We ran HSE06 on WPtS3Se in Cm and found that its calculated bandgap energy is 0.00 eV.

We ran BEEF-vdW on orthorhombic CaIn<sub>2</sub>Mg<sub>4</sub>Sn<sub>2</sub>Sr in Amm2, orthorhombic and found that its calculated bandgap energy is 0.00 eV.

We ran LDA on orthorhombic Mg<sub>3</sub>SSe<sub>2</sub> in Immm, orthorhombic (+2% biaxial strain parallel to (001)) and found that its calculated bandgap energy is 1.86 eV.

When monoclinic CaMg<sub>3</sub>Se<sub>4</sub> in Cm, monoclinic is calculated with GW (G₀W₀@r2SCAN), the calculated bandgap energy is 4.28 eV.

When tetragonal CaHf<sub>2</sub>N<sub>4</sub>Sr in P4mm, tetragonal (+1.6% biaxial strain parallel to (001)) is calculated with HSE06, the calculated bandgap energy is 2.57 eV.

We ran PBEsol+U on tetragonal FeNdSi<sub>3</sub> in I4mm, tetragonal and found that its calculated bandgap energy is 0.00 eV.

When Ge1 Hg1 Li2 S2 Se2 in C2, no. 5 is calculated with HSE06, the calculated bandgap energy is 2.30 eV.

We ran evGW@r2SCAN on triclinic bismuth disulfide in P-1, triclinic and found that its calculated bandgap energy is 1.91 eV. As measured, BiS2 (monoclinic high-pressure phase, C2/m) has a band gap of 1.1 eV (powder, UV-Vis-NIR spectroscopy).

When chalcopyrite magnesium germanium diphosphide is calculated with HSE06, the calculated bandgap energy is 2.11 eV. In the lab, MgGeP2 (sphalerite, F-43m) shows a band gap of 2.0 eV.

We ran PBEsol on tetragonal AlRu<sub>3</sub>Ta<sub>4</sub> in P4/mmm, tetragonal and found that its calculated bandgap energy is 0.00 eV.

When rhombohedral As<sub>4</sub>Ga<sub>2</sub>In<sub>3</sub>Sb in R3m, rhombohedral (under 4.5 GPa) is calculated with r2SCAN, the calculated bandgap energy is 0.00 eV.

When wurtzite indium monophosphide in P6<sub>3</sub>mc, hexagonal (+1% strain applied along the [1-100] axis) is calculated with HSE06, the calculated bandgap energy is 1.40 eV. Experimentally, InP (P63mc) has a band gap of 1.42 eV (nanostructure, 300 K, photoluminescence).

When rhombohedral CsIrO<sub>2</sub> in R-3m, rhombohedral is calculated with HSE06, the calculated bandgap energy is 2.93 eV.

We ran MN12-SX on SbAlPAs in P-4m2 and found that its calculated bandgap energy is 0.00 eV.

We ran r2SCAN+D3(BJ) on monoclinic Bi<sub>2</sub>S<sub>2</sub>Se in C2/m, monoclinic and found that its calculated bandgap energy is 1.10 eV.

We ran HSE06 on alpha-titanium in P6<sub>3</sub>/mmc, hexagonal (+1% strain applied along the [0001] axis) and found that its calculated bandgap energy is 0.00 eV. In the lab, unstrained Ti (P63/mmc) shows a band gap of 0 eV (a metal, no gap).

When monoclinic AsGaNa in C2/m, monoclinic (under 6 GPa) is calculated with HSE12, the calculated bandgap energy is 1.16 eV.

We ran DD-r2SCANH+SOC on cubic HgMg<sub>3</sub>S<sub>4</sub> in P-43m, cubic (+3% (110) biaxial strain, out-of-plane dimension fixed) and found that its calculated bandgap energy is 3.37 eV.

When orthorhombic vanadium(III) oxide bromide in Pmmn, orthorhombic is calculated with HISS, the calculated bandgap energy is 3.39 eV.

When hexagonal MoS<sub>2</sub>Se<sub>2</sub>Ti in P-6m2, hexagonal is calculated with r2SCAN+rVV10+SOC, the calculated bandgap energy is 0.00 eV.

When rhombohedral Al<sub>2</sub>B<sub>5</sub>N<sub>6</sub>P in R3m, rhombohedral is calculated with HSE06 (remark: doubtful), the calculated bandgap energy is 0.27 eV.

When rhombohedral Sc<sub>2</sub>SiTe in R-3m, rhombohedral (+2% biaxial strain parallel to (10-10)) is calculated with HSE03+SOC, the calculated bandgap energy is 0.00 eV.

When hexagonal CuSiSr in P-6m2, hexagonal (at the lattice parameters of SrGaSi) is calculated with HISS+SOC, the calculated bandgap energy is 0.00 eV.

When CsMg3ZnPAs2 in Pmm2 is calculated with SCAN0, the calculated bandgap energy is 2.66 eV.